Computed values

orthorhombic ordered Mg0.5Hg0.5Te (Fdd2, orthorhombic) was studied in optB86b-vdW, where its calculated band gap equals 0.75 eV.
Within PET-OMat-S+D3(BJ) (machine-learned potential), monoclinic sodium carbodiimide (C2/m, monoclinic) is found to have an average volume per atom of 12.7 Å^3/atom.
Within CHGNet 0.3.0 (machine-learned potential), cubic cesium hexaiodotellurate(IV) (Fm-3m, cubic) is found to have a longitudinal wave speed c_L in a polycrystal of 1.780 km s⁻¹, a S-wave velocity of the polycrystalline material of 0.676 km s⁻¹ and a θ_D from elastic constants of 62.77 K.
Within HSE06, orthorhombic lutetium sesquisulfide (Fddd, orthorhombic) (remark: doubtful) is found to have an optical extinction coefficient at a wavelength of 193 nm of 1.123.
monoclinic Pb2P3O10 (Cm, monoclinic) was studied in vdW-DF-C09, where its density of electronic states g(E) within roughly 0.4 eV on either side of the Fermi level equals 0.354 states/eV per atom.
Within PET-MAD-S 1.6 (machine-learned potential), trigonal Ti3TaMg2C2 (P3m1, trigonal) is found to have an elastic stiffness constant C44 of 51.89 GPa, a Poisson's ratio ν_H in the Hill approximation of 0.239, a longitudinal wave speed c_L in a polycrystal of 6.156 km s⁻¹, a S-wave velocity of the polycrystalline material of 3.606 km s⁻¹ and a θ_D from elastic constants of 480.9 K.
Within r2SCAN, orthorhombic ZrTiTa2V4Ge4 (Pmm2, orthorhombic) is found to have a density of electronic states g(E) within roughly 0.4 eV on either side of the Fermi level of 0.463 states/eV per atom.
hcp Ar (P63/mmc) was studied in HISS, where its calculated lowest direct bandgap equals 11.08 eV. In the lab, Ar (Fm-3m) shows a band gap of 14.2 eV (exciton series limit in absorption and reflection).
hexagonal TaHg3 (P-6m2, hexagonal) (on the lattice of TaAu3) was studied in PBEsol, where its calculated band gap equals 0.00 eV.
Within r2SCAN, tetragonal PtCu3 (P4/nmm, tetragonal) (-2.4% biaxial strain in the (001) plane) is found to have an average volume per atom of 12.4 Å^3/atom.
Within PBEsol, Hg2Zn5S5Se2 (R3m) is found to have an average volume per atom of 21.8 Å^3/atom.
Within GAM, ZnPo (Fm-3m) is found to have a formation energy of 0.17 eV atom⁻¹.
rhombohedral SnSc6Te10 (R-3m, rhombohedral) was studied in M08-HX, where its calculated lowest direct bandgap equals 3.553 eV.
Within PBEsol, K2MgCl2I2 (I4/mmm) is found to have an average volume per atom of 31.1 Å^3/atom.
C6H3I3 (P212121) (at 1.5 GPa) was studied in rVV10, where its average volume per atom equals 16.6 Å^3/atom. When C6H3I3 (P212121) at ambient pressure is measured, the volume is 18.62 Å³/atom (161 K, diffraction).
LiAlO2 (P63/mmc) (at 8 GPa) was studied in PBEsol, where its average electron effective mass equals 0.49 m_e.
Within MS2, K2LiCrH6 (P-3m1) is found to have an average volume per atom of 13.9 Å^3/atom.
Within WC, rhombohedral AuAg (R-3m, rhombohedral) is found to have an average volume per atom of 17.1 Å^3/atom.
Within PBEsol+DMFT, defect chalcopyrite manganese selenogallate (+0.5% uniaxial strain along [001]) is found to have a calculated band gap of 2.07 eV. In experiments on unstrained MnGa2Se4 (I-4), the band gap is 2.5 eV (single crystal, 298 K, optical absorption edge).
Within r2SCAN, triclinic Zr2Mo3WO16 (P1, triclinic) (-1% biaxial strain in the (001) plane) is found to have a largest W–ligand distance in the first coordination shell of 2.041 angstrom and an out-of-plane strain ε_⊥ for the (001) orientation of 0.734 %.
Within r2SCAN+rVV10+SOC, monoclinic C2H4O2SSe (Pc, monoclinic) (at 4.5 GPa) is found to have an average volume per atom of 9.7 Å^3/atom. Experimentally, C2H4O2SSe (Pc) at ambient pressure has a volume of 11.87 Å³/atom (173 K, diffraction).
tetragonal Y2HfIr3 (P4/mmm, tetragonal) was studied in LDA, where its average volume per atom equals 18.2 Å^3/atom.
Within r2SCAN+D3(BJ), monoclinic K2AgAuSe2 (C2/m, monoclinic) is found to have a calculated band gap of 2.20 eV.
Within evGW@r2SCAN, cubic CsVCl6 (F-43m, cubic) is found to have a calculated lowest direct bandgap of 4.978 eV.